PET-OMat-S (machine-learned potential) predicts that Al2PAs [Pmn21] has an average volume per atom of 22 A^3/atom.

PBEsol gives MnCuSb [I-4m2] an average volume per atom of 18 A^3/atom.

PET-OMat-S (machine-learned potential) predicts that Pb3SSeTe [P3m1] has an average volume per atom of 31 A^3/atom.

GFN1-xTB (tight binding) predicts that Ga3PAs2 [I-4m2] has an average volume per atom of 23 A^3/atom.

PET-OMat-S+D3(BJ) (machine-learned potential) predicts that Al4P3As [P-4m2] ((001) in-plane biaxial strain of +2.25%) has an average volume per atom of 21 A^3/atom.

PBEsol predicts that Ti3Hf3N4 [R32] (at 16 gigapascals) has an average volume per atom of 12 A^3/atom.

optB88-vdW predicts that NbZr2CN2 [Imm2] has an average volume per atom of 12 A^3/atom.

PBE gives CrMo2NbN4 [P2/m] ((100) in-plane biaxial strain of +3%) an average volume per atom of 10 A^3/atom.

PBEsol gives Cu3Ni2 [C2/m] an average volume per atom of 11 A^3/atom.

PBEsol predicts that Ga3NPAs [Cm] ((001) in-plane biaxial strain of +1%) has an average volume per atom of 18 A^3/atom.

EAM (force field) gives Fe6CoNi [Amm2] (+0.5% biaxial strain in the (001) plane) an average volume per atom of 12 A^3/atom.

LDA gives body-centered cubic elemental tin an average volume per atom of 26 A^3/atom. Measurements on Sn (I41/amd) find a volume of 27.06 Å³/atom (298 K, diffraction).

r2SCAN+D3(BJ) predicts that CdZn5SeTe5 [P3m1] has an average volume per atom of 28 A^3/atom.

PBEsol gives YCuCs2Cl6 [Fm-3m] an average volume per atom of 27 A^3/atom.

MACE-MPA-0 (machine-learned potential) gives Bi2LiKO6 [R32] an average volume per atom of 14 A^3/atom.

PBEsol predicts that VTiZrSi3 [Amm2] has an average volume per atom of 15 A^3/atom.

PET-MAD-S 1.6 (machine-learned potential) gives Pb5Sn2Si [P3m1] an average volume per atom of 37 A^3/atom.

r2SCAN+D3(BJ) gives SnHfS4 [P-3m1] (+0.8% axial strain in the [11-20] direction) an average volume per atom of 23 A^3/atom.

r2SCAN gives AlCd2AgTe4 [Pm] an average volume per atom of 33 A^3/atom.

CHGNet 0.3.0 (machine-learned potential) predicts that NiTi3O6 [R3] has an average volume per atom of 10 A^3/atom.

rev-vdW-DF2 predicts that MoTaTe4 [P-6m2] (+1% biaxial strain in the (0001) plane) has an average volume per atom of 26 A^3/atom.

PET-OMAD-S (machine-learned potential) predicts that Rb2Mg8YLuSb8 [C2/m] (-1% biaxial strain in the (001) plane) has an average volume per atom of 28 A^3/atom.

PBE predicts that MnPdNi6 [P4/mmm] has an average volume per atom of 12 A^3/atom.

vdW-DF predicts that TaPb2ScO6 [Amm2] has an average volume per atom of 15 A^3/atom.

LDA gives fluorite cadmium(II) fluoride an average volume per atom of 13 A^3/atom. When it is measured, the volume is 13.03 Å³/atom (diffraction).

LDA predicts that GaInAsBi [P3m1] ((11-20) in-plane biaxial strain of +1%) has an average volume per atom of 29 A^3/atom.

SevenNet-l3i5 (machine-learned potential) gives GeSi3C3Sn [P3m1] an average volume per atom of 14 A^3/atom.

PBEsol predicts that TiNbN2 [P4/mmm] (-1.6% biaxial strain in the (001) plane) has an average volume per atom of 10 A^3/atom.

PBEsol predicts that beta-Si3N4 [P63/m] (-2% biaxial strain in the (10-10) plane) has an average volume per atom of 10 A^3/atom. Experiment gives unstrained Si3N4 (P63/m) a volume of 10.39 Å³/atom (200 K, diffraction).

PET-MAD-S 1.6+D3(BJ) (machine-learned potential) predicts that Al4GaInAs6 [C222] ((001) in-plane biaxial strain of +1.2%) has an average volume per atom of 24 A^3/atom.

PET-OMat-S+D3(BJ) (machine-learned potential) gives Al4GaPAs4 [R3m] ((0001) in-plane biaxial strain of -1%) an average volume per atom of 22 A^3/atom.

r2SCAN+D3(BJ) gives TaZrHf2Se8 [P2/m] an average volume per atom of 24 A^3/atom.